DFT results

| compound | symmetry | system | functional | result | measured |
|---|---|---|---|---|---|
| trigonal Na2MnF6 | P-31m | collinear AFM, moments changing sign from one (0001) plane to the next | r2SCAN+rVV10 | largest spin moment on one atom 2.570 μB; energy relative to the ferromagnetic start -0.38 meV per Mn atom | - |
| cubic ScNiSb | F-43m | in the unit cell of LuNiSb | DFT (PBEsol) | largest spin moment on one atom 0.000 μB; Poisson's ratio (Hill average) 0.204; longitudinal speed of sound in a polycrystal 5.071 km/s; transverse speed of sound in a polycrystal 3.093 km/s; elastic Debye temperature 377.1 K | - |
| CrRuP | Pnma | - | rSCAN | largest spin moment on one atom 3.233 μB; median energy of the optical transitions 1.952 eV | - |
| tetragonal MoZrTi2O8 | P422 | under an applied pressure of 3 GPa | HSE06 hybrid DFT | largest spin moment on one atom 1.706 μB | - |
| orthorhombic V4HgO10 | Amm2 | in the unit cell of V4ZnO10 | HSE06 hybrid DFT | largest spin moment on one atom 0.759 μB | - |
| monoclinic Ag2Cr2SnS6 | C2/m | C2/m ordered phase, 67% dissimilar pairs | HSE06 hybrid DFT | largest spin moment on one atom 3.033 μB | - |
| orthorhombic CuOF | Pna21 | - | PBEsol+SOC | largest spin moment on one atom 0.110 μB; largest orbital moment on one atom, in size 0.008 μB | - |
| ferberite (FeWO4) | P2/c | (001) plane strained biaxially by +2.25%, remaining dimensions unchanged | HSE06 hybrid DFT | largest spin moment on one atom 3.694 μB | unstrained FeWO4 (P2/c): ordered moment = 4.75 μB (for Fe, 30 K, neutron powder diffraction) |
| Cd2Mn2SSe3 | P1 | +2.4% uniaxial strain along [001] | LDA+U | largest spin moment on one atom 4.301 μB | - |
| monoclinic Na2TlFeO4 | P2/m | - | MS-B86bl | largest spin moment on one atom 4.071 μB | - |
| cubic Ni4SnSiO8 | F-43m | up-up-down-down magnetic structure | PBEsol+SOC | largest spin moment on one atom 1.521 μB; largest orbital moment on one atom, in size 0.137 μB; energy relative to the parallel start 12.47 meV per Ni atom | - |
| monoclinic Cu2MnSiS3Se | Cm | - | r2SCAN meta-GGA | largest spin moment on one atom 4.345 μB | - |
| monoclinic MgMn2Hg2Te5 | Cm | collinear AFM, moments changing sign from one (010) plane to the next | HSE06 hybrid DFT | largest spin moment on one atom 4.476 μB | - |
| monoclinic AmBr2 | P21/c | - | PBEsol+U+SOC | largest spin moment on one atom 6.833 μB; largest orbital moment on one atom, in size 0.157 μB | - |
| rhombohedral NaTbTe2 | R-3m | - | PBEsol+SOC | largest spin moment on one atom 5.652 μB; largest orbital moment on one atom, in size 1.393 μB | - |
| orthorhombic CrNiSi | Pnma | parallel (FM) spin order | r2SCAN meta-GGA | largest spin moment on one atom 3.002 μB | - |